When Al$_2$Fe$_3$Mn (Cmmm, #65) is calculated with DFT (PBEsol), the lattice parameter a is 3.991 Å, the length of lattice vector b is 11.91 Å, the lattice parameter c is 2.789 Å, the mass per unit volume is 6.924 g/cm^3, the average nearest-neighbor distance is 2.397 Å and the mean bond length at the Mn site for 8-fold coordination is 2.402 Å.
We ran DFT (r2SCAN) on YPtInAl4 (P4/mmm) and found that its DOS near E$_F$ (about ±0.2 eV) is 0.349 states/eV per atom.
When Nb$_2$PbBaN$_2$O$_4$ (I4mm, #107) is calculated with TM (remark: doubtful), the average electron effective mass is 0.55 m_e.
We ran hybrid DFT (HSE06) on Al$_4$Co$_6$NbTa (I4/mmm, #139) and found that its V/N is 12 Å³ per atom.
We ran LAK on Y$_4$AsSb$_3$ (Cmmm, #65) and found that its computed VBM–CBM gap is 0.0 eV.
We ran hybrid DFT (HSE06) on Sc2AlN3 (P-3m1) (+0.8% biaxial strain in the (0001) plane) and found that its computed VBM–CBM gap is 1.4 eV.
When Ti$_3$HfN$_2$ (Imma, #74) is calculated with DFT (LDA), the DOS near E$_F$ (about ±0.4 eV) is 0.520 states/eV per atom.
We ran HISS on AgAlS$_2$ (silver aluminum sulfide) (P3m1, #156) and found that its computed VBM–CBM gap is 3.4 eV. Measurements on AgAlS2 (I-42d) find a band gap of 3.13 eV (single crystal, room-temperature gap).
We ran hybrid DFT (HSE06) on InCdCuS$_3$ (Cm, #8) and found that its computed VBM–CBM gap is 1.1 eV.
We ran r2SCAN+D3(BJ) on SnCaF$_6$ (P312, #149) and found that its V/N is 15 Å³ per atom.
When ZnAgYLa (F$\bar{4}$3m, #216) is calculated with hybrid DFT (HSE06), the ΔE$_f$ is -0.3 eV per atom.
We ran DFT (PBEsol) on Ru2O5 (C2/m) and found that its V/N is 13 Å³ per atom.
We ran PET-OMat-S (machine-learned potential) on Ga$_5$InSb$_6$ (P3m1, #156) (-3% biaxial strain in the (10-10) plane, other dimensions held) and found that its lowest q = 0 optical phonon frequency ν$_{opt}$ (minus sign if imaginary) is 22.96 cm^-1.
We ran DFT (PBEsol) on Ge5SSeTe3 (Cm) (+1% biaxial strain in the (001) plane) and found that its lowest q = 0 optical phonon frequency ν$_{opt}$ (minus sign if imaginary) is 40.67 cm^-1.
When Ru$_2$HfSi$_2$ (I4/mmm, #139) is calculated with DFT (r2SCAN), the V/N is 15 Å³ per atom.
When In$_2$SeS (Cm, #8) (+2% uniaxial strain along [010]) is calculated with r2SCAN+D3(BJ), the strain energy E$_s$ is 1.723 meV/atom and the uniaxial stress (+ tensile, − compressive) is 1.086 GPa.